Calculated properties

1. CoPdGe4 (R-3m), -1% biaxial strain in the (0001) plane: DFT (r2SCAN) V/N 16 Å^3/atom
2. orthorhombic Cs$_{3}$BrCl$_{2}$ (Cmcm): DFT-PBEsol static k value 6
3. trigonal Zn$_{2}$HgCd$_{3}$S$_{6}$ (P3m1): DFT-PBEsol elastic Debye temperature θ$_{D}$ 234.6 K
4. rhombohedral ZnCd$_{2}$CaTe$_{4}$ (R3m): AM05 formation energy per atom -0.6 eV per atom
5. trigonal Al$_{2}$Cd$_{2}$S$_{2}$Se$_{3}$ (P-3m1): MGGAC electron band mass 0.37 m₀
6. trigonal AuBa$_{2}$ (P-3m1), under +3% shear between [11-20] and [0001]: vdW-DF2 (remark: without LO-TO splitting) highest-frequency Γ mode without LO–TO splitting 80 cm⁻¹
7. tetragonal RuSr$_{2}$N$_{2}$ (I4/mmm): MACE-MPA-0 (machine-learned potential) C$_{44}$ 21.18 GPa, Poisson's ratio (Hill) 0.281, polycrystalline longitudinal sound velocity 4.468 km/s, transverse elastic wave velocity in the polycrystal 2.466 km/s, elastic Debye temperature θ$_{D}$ 304.3 K
8. orthorhombic Be$_{4}$K$_{4}$AsP$_{3}$ (Imm2): DFT (LDA) (remark: doubtful) electron band mass 0.41 m₀
9. tetragonal scheelite VBiO$_{4}$, (001) biaxial strain, ε = +2%: r²SCAN+D3(BJ)-ATM elastic strain energy 7.001 meV atom⁻¹, mean in-plane stress σ$_{∥}$ (positive = tensile) 4.321 GPa
10. rhombohedral ordered AlP$_{0.5}$Sb$_{0.5}$ (R3m), (10-10) biaxial strain, ε = -1.5%: PET-OMAD-S+D3(BJ) (machine-learned potential) V/N 23 Å^3/atom
11. rhombohedral ordered In$_{0.5}$Ga$_{0.5}$N (R-3m), at 3 GPa: hybrid DFT (HSE06) computed bandgap 1.8 eV; vs observed: In0.5Ga0.5N (alloy, wurtzite, P63mc): band gap 1.75 eV (film, 295 K, optical absorption)
12. tetragonal GaCu$_{2}$Rh (P4/mmm), +3% uniaxial strain parallel to [110]: r²SCAN+SOC electronic DOS in a window of about ±0.2 eV centered on the Fermi energy 0.232 states/eV per atom, average band velocity magnitude at E$_{F}$ 6.567 10⁵ m/s, elastic strain energy 7.908 meV atom⁻¹, uniaxial tensile stress (negative in compression) 6.441 GPa
13. rhombohedral Hf$_{3}$Si$_{4}$C$_{7}$ (R3m): DFT (r2SCAN) theoretical density 6.858 g/cm^3, ⟨d$_{NN}$⟩ 1.961 Å, a 3.261 Å, lattice constant c 57.71 Å, mean distance between the hafnium site and the 4 closest atoms 2.117 Å
14. cubic Al$_{2}$CuRu (Fm-3m): DFT (LDA) electronic DOS in a window of about ±0.2 eV centered on the Fermi energy 0.385 states/eV per atom, average band velocity magnitude at E$_{F}$ 7.082 10⁵ m/s, arithmetic mean of the Voigt and Reuss shear moduli 57.92 GPa, E$_{VRH}$ 157.4 GPa, C$_{11}$ 213.0 GPa, C$_{12}$ 173.0 GPa
15. cubic PtTiNb$_{6}$ (Pm-3): DFT (r2SCAN) (remark: doubtful: the average over energy may be far from the value at the Fermi level itself, and can even change the other way) electronic DOS in a window of about ±0.2 eV centered on the Fermi energy 1.276 states/eV per atom
16. Mg3Y2Zr (P4/mmm): PET-OMAD-S (machine-learned potential) formation energy per atom 0.0 eV per atom
17. Sr2CuO2Br (R-3m): PET-OMAD-S (machine-learned potential) arithmetic mean of the Voigt and Reuss shear moduli 19.81 GPa, E$_{VRH}$ 52.81 GPa, C$_{11}$ 84.64 GPa, C$_{12}$ 40.95 GPa, C$_{13}$ 34.60 GPa, C$_{33}$ 83.75 GPa
18. trigonal Sn$_{2}$HfO$_{6}$ (P-31m), -1.2% uniaxial strain parallel to [0001]: LC-ωPBE V/N 12 Å^3/atom
19. tetragonal SnMgCs$_{2}$Te$_{4}$ (I-42m): rMS-RPBEl formation energy per atom -0.8 eV per atom
20. trigonal CuIrLaCa (P3m1): HSE03+SOC V/N 25 Å^3/atom
21. rhombohedral GaNb$_{2}$P (R-3m): DFT-PBEsol lowest ω$_{opt}$(Γ) (< 0 if imaginary) 166.1 cm⁻¹
22. KCd2InSe4 (I-42m): r²SCANh V/N 31 Å^3/atom
23. tetragonal In$_{2}$Cu (P4/mmm): DFT-PBEsol (remark: without LO-TO splitting) highest-frequency Γ mode without LO–TO splitting 185 cm⁻¹
24. trigonal MoTaSe$_{3}$Te (P3m1): optB88-vdW lowest ω$_{opt}$(Γ) (< 0 if imaginary) 18.02 cm⁻¹